First-principles data

Crystal; Symmetry; System; Method; Result; experiment
Y2GaAl4Si; Amm2, orthorhombic; -1.5% biaxial strain in the (001) plane; r²SCAN; atomic volume 18.8 Å^3/atom; -
CoAg; P21/m, monoclinic; -; GGA-PBEsol; formation enthalpy 0.40 eV/atom; -
CsCl-type RhIn; -; -; r²SCAN; "density of states within about 0.2 eV of the Fermi energy 0.584 states/eV per atom; average vF 3.918 10⁵ m/s"; -
Ge3SeTe2; Pmmn, orthorhombic; -; HSE; theoretical band gap 0.62 eV; -
Ba4As2O; I4mm, tetragonal; -; DFT-LDA; formation enthalpy -1.77 eV/atom; -
Ba4Ge2N4Br2ICl; P1, triclinic; -; GGA-PBEsol; theoretical band gap 2.69 eV; -
RuIrNi2Cu8; I4/mmm, tetragonal; -; r²SCAN; formation enthalpy 0.12 eV/atom; -
Zr2Ti2C3; C2/m, monoclinic; +1.5% shear strain between [001] and [010]; DFT-LDA; density of states within about 0.2 eV of the Fermi energy 0.457 states/eV per atom; -
skippenite (Bi2Se2Te); -; +1.2% uniaxial strain along [0001]; rev-vdW-DF2; theoretical min. direct gap 0.560 eV; unstrained Bi2Se2Te (alloy, R-3m): band gap 0.25 eV (ARPES at 10-80 K)
ZrSnSi2O8; I-4, tetragonal; +3% biaxial strain in the (001) plane; r²SCAN; theoretical band gap 3.32 eV; -
KScBi2O6; R3; -; SevenNet-0 (machine-learned potential); min. optical phonon freq. at Γ (imag. as negative) 95.83 1/cm; -
MgPb2ZnTe4; P3m1, trigonal; -; r²SCAN; formation enthalpy -0.51 eV/atom; -